RhCuAl$_{4}$ (100) surface in No. 97, 11.9 Å film / GGA-PBEsol / WF: 4.11 eV
NbMn, (010) film, about 11 Å thick ({110} on the underlying cubic axes) / GGA-PBE / WF: 4.40 eV
Ru$_{2}$CoNi$_{3}$Al$_{6}$ (010) surface in No. 65, 12.5 Å film / GGA-PBE / WF: 4.85 eV
rock salt zirconium mononitride (001) surface in No. 225, 11.5 Å film / GGA-PBE / WF: 2.34 eV; vs measured: ZrN (Fm-3m): work function 3.9 eV
MnAu$_{4}$ (110) surface in No. 87, 4.6 Å film / GGA-PBEsol / WF: 5.07 eV
Hf2NbN3 in Immm, (001) surface, 4.7 Å film / GGA-PBEsol / WF: 3.75 eV
C40 moly disilicide (0001) surface, 8.8 Å film / revPBE / WF: 4.03 eV; vs measured: MoSi2 (I4/mmm): work function 4.73 eV
half-Heusler LuNiSb (110) surface, 6.6 Å film / optB88-vdW / WF: 4.08 eV
Ru$_{3}$Pt (111) surface in No. 221, 4.4 Å film / GGA-PBEsol / WF: 5.27 eV
tungsten telluride (WTe$_{2}$) in No. 31, atomically thin sheet, 1 layer / GGA-PBE / WF: 4.36 eV; vs measured: WTe2 (Pmn21): work function 4.9 eV ((001) face, laser ARPES)
ordered NiGe$_{0.5}$Si$_{0.5}$ (010) surface in No. 26, 16.9 Å film / GGA-PBEsol / WF: 4.47 eV
CdGeSe$_{2}$ in No. 160, atomically thin sheet, 2 layers / r²SCAN (remark: doubtful) / WF: 6.16 eV
fluorite-type Al2Cu in Fm-3m, (110) surface, 6.1 Å film / GGA-PBEsol / WF: 4.52 eV
TiTaC (11$\bar{2}$0) surface in No. 156, 9.2 Å film / GGA-PBEsol / WF: 3.46 eV
TaNiAl$_{2}$ (100) surface in No. 119, 7.5 Å film / LDA / WF: 4.32 eV
rock-salt TiN in Fm-3m, (001) surface, 8.5 Å film / GGA-PBE / WF: 2.79 eV; vs measured: TiN (Fm-3m): work function 3.74 eV (approximate value)
B2 CoFe in Pm-3m, (110) surface, 11.9 Å film / GGA-PBE / WF: 4.85 eV
alpha-titanium (10$\bar{1}$0) surface in No. 194, 10.2 Å film / GGA-PBE / WF: 3.86 eV; vs measured: Ti (P63/mmc): work function 4.33 eV (clean surface in vacuum)
trigonal tellurium (10$\bar{1}$1) surface in No. 154, 8.4 Å film / HSE (remark: doubtful: the step to a band edge, which was taken from another method's bands, may not hold here) / WF: 4.88 eV; vs measured: Te (P3121): work function 4.8 eV (photoelectric)
NiCu$_{4}$ (001) surface in No. 12, 16.3 Å film / GGA-PBE / WF: 4.41 eV
alpha-WB in I41/amd, (110) surface, 5.6 Å film / r²SCAN / WF: 4.76 eV
TiNbO$_{4}$ (100) surface in No. 65, 13.1 Å film / LDA / WF: 5.00 eV
D03 Mg$_{3}$La (110) surface, 10.5 Å film / r²SCAN / WF: 3.60 eV
tantalum disilicide (TaSi$_{2}$), (0001)-cut slab, about 11 Å thick, with Mo for the outermost Ta / r²SCAN+SOC / WF: 4.43 eV
elemental iron (Fe), (0001)-cut slab, about 10 Å thick / GGA-PBEsol (remark: doubtful) / WF: 5.31 eV
TiPtSi2, (010) film, about 9 Å thick (on the ordered crystal's own axes), with Al for the outermost Si / GGA-PBEsol / WF: 4.57 eV
BaCu2As2 in I4/mmm, (101) surface, 7.9 Å film / GGA-PBEsol / WF: 4.36 eV
diruthenium phosphide (Ru$_{2}$P) in No. 225, (111) facet, 15.8 Å film / r²SCAN+rVV10 / WF: 4.80 eV
elemental silver (Ag), (001) facet, 16.0 Å film / GGA-PBEsol / WF: 4.40 eV; vs measured: work function 4.64 eV (fcc, single crystal, (001) face)
TiNbC$_{2}$ (11$\bar{2}$0) surface in No. 166, 9.3 Å film / GGA-PBEsol / WF: 3.95 eV
CoCuSn (11$\bar{2}$0) surface in No. 194, 8.5 Å film / GGA-PBE / WF: 4.41 eV
rock salt indium(III) nitride (001) surface, 14.0 Å film / LDA (remark: doubtful) / WF: 4.58 eV